First-principles data

r2SCAN run on CaIr2P2 [I4/mmm, no. 139] finished: volume = 15.6 Å³/atom; vs measured: CaIr2P2 (P3221): volume 17.74 Å³/atom (diffraction)
r2SCAN+rVV10 with independent particles and HSE06's gap run on vacancy-ordered double perovskite Rb2TeCl6 finished: ε_∞ (IPA) = 3.99, reciprocal dispersive power = 11.5, difference in optical absorption threshold between polarizations = 0.00 eV, maximum theoretical power conversion efficiency (PCE) of a solar absorber layer 500 nm thick = 1.3 %, absorption coefficient at 589 nm = 0.00 per μm
an independent-particle absorption spectrum (r2SCAN+rVV10, shifted to HSE06's gap) run on Ba2AsI [R-3m, no. 166] finished: ε_∞ (IPA) = 5.70, long-wavelength birefringence in the independent-particle approximation = 0.011, long-wavelength refractive index (IPA) = 2.39, difference in optical absorption threshold between polarizations = 0.08 eV, calculated blueshift of the optical absorption onset from the electronic band gap = 0.02 eV
r2SCAN run on ThBeGe [P63/mmc, no. 194] finished: bulk resistivity at room temperature = 13.6 μΩ·cm
r2SCAN, of the electrons alone, at long wavelengths run on Cs2S2O3·H2O [C2/m, no. 12] finished: optical birefringence = 0.085, index of refraction (n) = 1.675
r2SCAN+rVV10 run on K5H2 [R-3m, no. 166] finished: volume = 41.5 Å³/atom
HSE06 run on Tl2Po2O5 [I-4m2] finished: calculated band-gap energy = 1.00 eV
PBEsol run on NaLi2BN2 [I4/mmm] finished: formation energy from the elements = -0.76 eV/atom
r2SCAN run on NaSbO2 [C2/c] finished: largest principal effective mass of holes = 3.13 mₑ, vertical energy spacing from the valence band edge to the next band below = 1.05 eV, smallest splitting between the lowest and next conduction bands near the conduction band minimum = 1.59 eV, minimum splitting between the top two valence bands near the VBM = 0.71 eV, max(⟨m_e*⟩, ⟨m_h*⟩) = 1.30 mₑ
r2SCAN run on Ca3Sb [P63/m, no. 176] finished: maximum local moment m_max = 0.21 Bohr magnetons, net magnetization = 0.15 T, magnitude of the spin polarization at the Fermi level = 64 %, E(lowest non-FM order) − E(FM) = 75 meV per magnetic atom
r2SCAN run on Rb3V5O14 [P31m] finished: formation energy from the elements = -2.55 eV/atom
r2SCAN run on CaPt2B [P6222, no. 180] finished: volume = 16.2 Å³/atom
PBEsol, for the best-conducting or the mean polarisation run on LiCaCd [Imma], wavelength: 633, thickness: 10 finished: lowest plasmon excitation energy (polarization-averaged or polarized along the best-conducting direction) = 9.26 eV
r2SCAN run on CaCu4Be [P-6m2, no. 187] finished: v_F (rms) = 7.86 10⁵ m/s
PBEsol run on LaRh3Ga2 [P6/mmm] finished: calculated band-gap energy = 0.00 eV
HSE06 run on CsBrCl4 [P-1, no. 2] finished: calculated band-gap energy = 3.64 eV
r2SCAN run on Rb2BiH [Pnma, no. 62] finished: mass per unit volume = 4.11 g/cm³, ΔE vs. competing phases = 4 meV atom⁻¹
r2SCAN run on NbRuSb half-Heusler finished: formation energy from the elements = -0.53 eV/atom
HSE06 run on HgO2 [Pnnm, no. 58] finished: calculated band-gap energy = 2.21 eV
r2SCAN run on TiSnO4 [P21212, no. 18] finished: formation energy from the elements = -2.55 eV/atom
optB86b-vdW run on Bi2Sn2Te5 [P-3m1, no. 164] finished: mass per unit volume = 7.12 g/cm³, ΔE vs. competing phases = 9 meV atom⁻¹
r2SCAN run on Na8Ir(HF2)F10 [C2/m, no. 12] finished: magnetic moment per atom = 0.00 Bohr magnetons per atom
r2SCAN run on Sc2RuPd [Fm-3m, no. 225] finished: magnetic moment per atom = 0.00 Bohr magnetons per atom
r2SCAN run on K4Cu2Te5 [Imm2] finished: calculated band-gap energy = 0.00 eV
r2SCAN run on KIrSeS [P3m1, no. 156] finished: magnetic moment per atom = 0.00 Bohr magnetons per atom
r2SCAN run on Ni2Si3P5 [Imm2] finished: formation energy from the elements = -0.29 eV/atom
r2SCAN run on TaNb2N5 [Cmc21, no. 36] finished: formation energy from the elements = -1.14 eV/atom
PBEsol run on LaCuGe2 [Cmcm] finished: bulk resistivity at room temperature = 35.3 μΩ·cm
a symmetry test for piezoelectricity run on NaAlF4 [Cmcm, no. 63] finished: largest shear piezoelectric strain constant = 0.0 pC/N
r2SCAN run on BaY2F8 [C2/m, no. 12] finished: mass per unit volume = 5.04 g/cm³, ΔE vs. competing phases = -6 meV atom⁻¹, cohesive energy of the solid = 6.01 eV/atom; vs measured: density 4.97 g/cm³ (monoclinic, single crystal)
r2SCAN+rVV10 run on PbSeO3 [P21/m] finished: largest principal effective mass of holes = 7.54 mₑ, vertical energy spacing from the valence band edge to the next band below = 0.61 eV, smallest splitting between the lowest and next conduction bands near the conduction band minimum = 0.43 eV, minimum splitting between the top two valence bands near the VBM = 0.24 eV
r2SCAN run on Ti4In2CN [P-3m1, no. 164] finished: volume = 14.7 Å³/atom